Simulation summary

Ge2 Si1 Y1 (space group Cmcm, no. 63) was studied in r2SCAN+rVV10, where its V/N equals 20.0 Å3/atom. Al1 Ga1 K2 O4 (space group Pbca, no. 61) was studied in r²SCAN, where its V/N equals 14.7 Å3/atom. Al1 O8 Rb1 V3 (space group Cm, no. 8) was studied in r2SCAN+U, where its V/N equals 11.0 Å3/atom. inverse trirutile Cr2WO6 (space group P42/mnm) was studied in r2SCAN+U, where its V/N equals 10.4 Å3/atom. As measured, Cr2WO6 (P42/mnm) has a volume of 10.35 Å³/atom (diffraction). Within HSE06+D3, In1 S3 Sm1 (space group Pmc21, no. 26) is found to have a V/N of 22.3 Å3/atom. Within r2SCAN+rVV10, Al5 Sb1 Te2 (space group I-42m, no. 121) is found to have a V/N of 29.4 Å3/atom. Within r²SCAN, Bi1 S3 Sc1 (space group P21/m, no. 11) is found to have a V/N of 26.1 Å3/atom. Within HSE, Au2 Mg1 O4 (space group I41/a, no. 88) is found to have a V/N of 11.9 Å3/atom.